{"compound": "K", "space_group": "Im-3m", "system": "-2.4% biaxial strain in the (110) plane", "experiment": "unstrained K (Im-3m): volume = 72.23 Å³/atom (78 K, diffraction)", "method": "PBE+D3(BJ)", "atomic volume [Å^3/atom]": 67}
{"compound": "Pd3Cu3Sn2", "space_group": "P-6m2", "method": "DFT (PBEsol)", "bulk resistivity at room temperature [μΩ·cm]": 14}
{"compound": "zinc-blende InP", "space_group": "F-43m", "system": "-1.2% uniaxial strain along [110]", "experiment": "unstrained InP (F-43m): volume = 25.27 Å³/atom (diffraction)", "method": "TPSS", "atomic volume [Å^3/atom]": 26}
{"compound": "CaGe2", "space_group": "I4/mmm", "method": "SCAN", "atomic volume [Å^3/atom]": 24}